Crystal, Space group, Method, Atomic volume [Å^3/atom], observed
Ti2TaS5, No. 156, r2SCAN+rVV10, 18.1, -
Ag3Sn5Bi2, No. 156, r2SCAN+rVV10, 29.1, -
NaNi3O6, No. 8, r2SCAN+U+rVV10, 11.3, -
Rb2TiSe2S, No. 2, r2SCAN+rVV10, 33.3, -
Ag2OF, Pmma, r2SCAN, 14.7, -
Cr2NiIn, No. 12, r2SCAN, 15.3, -
NdHfAl2, No. 164, r2SCAN, 21.9, -
BaMg2In2N4, No. 83, r2SCAN, 15.3, -
ScNi, Pm-3m, r2SCAN, 15.6, volume 15.94 Å³/atom (diffraction)
Mg4InPSe4, No. 31, r2SCAN+rVV10, 25.9, -
Hf3Cr2GaN, No. 227, r2SCAN, 15.8, -
ZnInHfN3, No. 9, r2SCAN, 14.1, -